Simulation summary

We ran r²SCAN with independent particles and HSE06's gap on tetragonal Ba3Hf2O7 [I4/mmm] and found that its independent-particle electronic dielectric constant is 3.93, its Abbe number (νd) is 40.9, its spread of the absorption onset energy E_onset between polarisations is 0.17 eV and its optical absorption coefficient α at 589 nm is 0.00 per μm.
When monoclinic Rh2SiP [P21/m] is calculated with DFT-PBEsol, the average volume per atom is 13.6 Å^3/atom.
In the lab, GaO(OH) (Pnma) shows a formation enthalpy of -705.1 kJ/mol (powder, from solubility measurements and heat-capacity entropy). When β-GaO(OH) [Pmn21] is calculated with optB86b-vdW, the enthalpy of formation is -1.65 eV/atom.
We ran r²SCAN+rVV10 on monoclinic InTeCl [C2/m] and found that its minimum optical phonon frequency at q = 0 is 40 cm-1 and its highest phonon frequency at Γ with the non-analytical term correction is 311 cm-1.
When cubic Y3AlC [Pm-3m] is calculated with r²SCAN+rVV10, the enthalpy of formation is -0.54 eV/atom.
When Li4FeAs2 [Pma2] is calculated with DFT-r2SCAN, the theoretical density is 3.58 g cm⁻³, the energy relative to the most stable decomposition products is 64 meV atom⁻¹ and the cohesive energy is 3.00 eV/atom.
We ran r²SCAN+rVV10 on NaCaNbS4 [Pnma] and found that its total magnetic moment per atom is 0.00 μB/atom.
We ran DFT-r2SCAN on hexagonal Ta2ZnC [P63/mmc] and found that its enthalpy of formation is -0.45 eV/atom.